[DFT (r2SCAN)] Ta3AlCN3 [Pmm2]: volume per atom = 10 Å³/atom
[DFT (PBE)] In2CTe [R3m]: volume per atom = 25 Å³/atom
[DFT (PBE)] orthorhombic Zr3RuW2Si3 [Amm2]: volume per atom = 17 Å³/atom
[MACE-MPA-0 (machine-learned potential)] Na4O12IBr3 [R3]: volume per atom = 16 Å³/atom
[MACE-MPA-0+D3(BJ) (machine-learned potential)] PbCdSSe [R3m]: volume per atom = 24 Å³/atom
[SevenNet-l3i5 (machine-learned potential)] trigonal HfZrCN [P3m1]: volume per atom = 13 Å³/atom
[DFT (PBEsol)] monoclinic Li2CoAlO4 [C2/m]: volume per atom = 8 Å³/atom
[DFT (PBEsol)] Sc2GaAlN4 [P3m1]: volume per atom = 13 Å³/atom
[PET-OMat-S+D3(BJ) (machine-learned potential)] Ga5P4As [I-4]: volume per atom = 21 Å³/atom
[DFT (PBE)] BaTeO4 [I41/a]: volume per atom = 18 Å³/atom [measured: BaTeO4 (P21/c): volume = 16.71 Å³/atom (295 K, diffraction)]
[rigid-ion Morse (force field)] BCT-ZnO: volume per atom = 12 Å³/atom [measured: ZnO (P63mc): volume = 11.90 Å³/atom (298 K, diffraction)]
[MACE-MPA-0 (machine-learned potential)] rhombohedral Sn2SeO3 [R-3m]: volume per atom = 18 Å³/atom
[DFT (r2SCAN)] InBN2 [Cm]: volume per atom = 11 Å³/atom
[DFT (PBEsol)] orthorhombic Cs2PbSnBr5Cl [Amm2]: volume per atom = 39 Å³/atom
[DFT (PBE)] AlCo3 [Pm-3m]: volume per atom = 12 Å³/atom
[PET-OMat-S (machine-learned potential)] tetragonal MgHf2N3I [P4/mmm]: volume per atom = 15 Å³/atom